At the HSE03 level, a Mo₃N₂(101̄1) slab [R3̄c] (film 8.3 angstroms in thickness) (remark: doubtful: it includes the strain energy of another functional's geometry) shows a surface energy of 2.28 J/m².
According to r2SCAN+SOC, an As dopant on a Sn site (As_Sn) in K₂NbSnO₆ [Fm3̄m] (1-in-4 replacement) (remark: doubtful: it includes the strain energy of another functional's geometry) has a substitution energy of 0.56 eV.
At the HSE level, an AmOCl(101) slab [P4/nmm] (film 13.6 angstroms in thickness) shows an ionization potential of 5.53 eV.
According to DD-r2SCANH, Mg2BeCdS4 [R3m] has a computed widest gap near the Fermi level of 4.055 eV and a computed gap between filled and empty levels of 4.055 eV.
According to DFT-LDA, an I dopant on a S site (I_S) in zinc-blende CdS [F4̄3m] (x_I = 6.25%) has a computed widest gap near the Fermi level of 0.793 eV and a computed gap between filled and empty levels of 0.000 eV. Experiment gives undoped CdS (sphalerite, F-43m) a band gap of 2.4 eV.
At the PET-MAD-S 1.6 (machine-learned potential) level, AgCu₂Sn₄ [R3̄m] (remark: without LO-TO splitting) shows a top optical phonon of 168 cm⁻¹.
At the GGA-PBEsol level, a TaWCr₂(110) slab [Fm3̄m] (film 8.6 angstroms in thickness) shows a surface energy of 3.31 J/m².
According to r2SCAN+SOC, Hf substituting for Sc in ScIrAu2 [P4/mmm] (1 in 8) has a density of states within about 0.4 eV of the Fermi level of 0.199 states/eV per atom.
According to GGA-PBEsol, a neutral missing Mo atom (v_Mo) in Ti₆Mo₂SiC₃ [C2] (supercell size: 24 atoms) has a density of states within about 0.4 eV of the Fermi level of 0.777 states/eV per atom.
According to r²SCAN, a Sr dopant on a La site (Sr_La) in LaNbSi₃ [P6₃/mmc] (1-in-6 replacement) has a density of states within about 0.4 eV of the Fermi level of 0.403 states/eV per atom.
According to GGA-PBEsol, Se substituting for Te in K2TeS3 [P21/c] (1 in 4) has a substitution energy of 0.53 eV.
At the mBEEF level, a Se dopant on a S site (Se_S) (site 1 of 4) in Hf₂ZrNbS₈ [P3̄m1] (1-in-24 replacement) (remark: doubtful: it includes the strain energy of another functional's geometry) shows a substitution energy of 0.51 eV.
According to GGA-PBEsol, an Ag₅Cu₃(112̄0) slab [R3m] (film 4.2 angstroms in thickness) has a surface energy of 1.31 J/m².
At the rVV10 level, a thin (112̄0)-oriented layer of MgHgI₂ (thickness ≈ 8 Å, indices referred to the ordered cell) shows an ionization potential of 5.26 eV.
At the r2SCAN+D3(BJ) level, a Ca₃In₃Sn₂(110) slab [Cmcm] (film 8.7 angstroms in thickness) shows a density of states within about 0.2 eV of the Fermi level of 0.614 states/eV per atom.
At the WC level, a HgZn₂SSe₂(010) slab [Cm] (film 4.0 angstroms in thickness) shows an electron affinity of 3.41 eV.
According to HSE, a neutral In-on-Zn antisite (In_Zn) in ScInZnSe₃ [Cmcm] (supercell size: 36 atoms) has a computed widest gap near the Fermi level of 1.672 eV and a computed gap between filled and empty levels of 0.000 eV.
At the r²SCAN level, a neutral H interstitial in CuInGa4Se8 [P-42m] (28-atom cell) shows a largest shift of a host atom of 0.211 Å.
At the WC level, the (11-20) surface of CsSnSb [P63mc] (9.0 Å film) shows an electron affinity of 2.41 eV.
According to HSE, an Ir dopant on a Rh site (Ir_Rh) in TiRhAl₅ [P4/mmm] (1-in-4 replacement) has a density of states within about 0.4 eV of the Fermi level of 0.291 states/eV per atom.
At the optB86b-vdW level, a Ta₄Mo₃(100) slab [C2/m] (film 10.1 angstroms in thickness) (remark: doubtful: it includes the strain energy of another functional's geometry) shows a surface energy of 3.22 J/m².
At the PBEsol+D3(BJ) level, a Ca₆Mg₅Al(001) slab [Immm] (film 8.2 angstroms in thickness) (remark: doubtful: it includes the strain energy of another functional's geometry) shows a surface energy of 0.84 J/m².
According to r²SCAN, PtSiSb [Pbca] has a lattice constant a of 6.355 Å, a lattice constant b of 6.377 Å and a lattice constant c of 11.56 Å. In the lab, it shows a = 6.313, b = 6.335, c = 11.395 Å (diffraction, on the paper's own axes).
At the r²SCAN level, VHf₂SeS₅ [Cm] shows a net moment of 0.11 μB per atom.